| Formula | Symmetry | Functional | Remark | Mean atomic volume [Å³/atom] | observed |
|---|---|---|---|---|---|
| MgHgI2 | R-3m | SevenNet-l3i5 (machine-learned potential) | doubtful: it relaxed to a cell whose proportions differ from the given one's by over 8% | 48 | - |
| Ti8Ta | I4/mmm | r²SCAN+D3(BJ) | - | 17 | - |
| Rh2NiAl | Fm-3m | PET-OMat-S (machine-learned potential) | - | 13 | - |
| Rb4ZrTiSb4 | I222 | PET-OMat-S (machine-learned potential) | - | 43 | - |
| Au2CuSn4 | C2/m | DFT (r2SCAN) | - | 23 | - |
| InGaTeS | Pm | PET-OMAD-S+D3(BJ) (machine-learned potential) | - | 26 | - |
| BaMgPF | P4/nmm | PET-MAD-S 1.6 (machine-learned potential) | - | 22 | - |
| TiNb2Mo | F-43m | PET-OMat-S (machine-learned potential) | - | 17 | - |
| ScVFe2 | P4/mmm | DFT (PBEsol) | - | 13 | - |
| NaCuZnSnS4 | I-4 | DFT (PBEsol) | - | 22 | - |
| Zr6TeSe5 | P-62m | BEEF-vdW | - | 21 | - |
| Fe7Ga3 | C2/m | DFT (PBEsol) | - | 12 | - |
| cubic CdSe | F-43m | BLYP | - | 31 | CdSe (P63mc): volume 28.05 Å³/atom (diffraction) |
| Mg3SnSTe3 | Cm | DFT (r2SCAN) | - | 26 | - |
| antifluorite Be2C | - | SG4 | - | 7 | volume 6.77 Å³/atom (diffraction) |
| Li3Lu3Se5S | Cm | hybrid DFT (HSE06) | - | 22 | - |
| MgSeO3 | Pnma | DFT (r2SCAN) | - | 11 | - |
| CrC | Cmcm | DFT (r2SCAN) | - | 8 | - |
| Ba2CuP2O8 | C2/m | hybrid DFT (HSE06) | not the ground state | 16 | - |
| SnGe4 | I41/a | SevenNet-l3i5 (machine-learned potential) | - | 26 | - |
| BaZrPd2Sb2 | P-3m1 | PET-OMAD-S (machine-learned potential) | - | 24 | - |
| GaAlBP3 | Imm2 | hybrid DFT (HSE06) | - | 17 | - |
| CaInClBr2 | Cmcm | DFT (PBEsol) | - | 30 | - |
| Cu2HgGeTe4 | Pmn21 | DFT (r2SCAN) | - | 29 | - |
| NaBa2Sr2Ta3O12 | Fmmm | hybrid DFT (HSE06) | - | 14 | - |
| Nb8Cu | Fmmm | PET-OMat-S (machine-learned potential) | - | 18 | - |
| Zr6N6TeS2 | P-31m | HISS | - | 15 | - |
| orthorhombic LuFeO3 | Pnma | hybrid DFT (HSE06) | - | 11 | volume 10.94 Å³/atom (diffraction) |
| PbNbF6 | Fm-3m | DFT (r2SCAN) | - | 22 | - |
| marcasite FeS2 | Pnnm | DFT (PBEsol) | - | 13 | volume 13.61 Å³/atom (diffraction) |
| Mg3Y2Au4 | P-3m1 | DFT (r2SCAN) | - | 21 | - |
| Be2HgZn3S6 | C2 | DFT (r2SCAN) | - | 19 | - |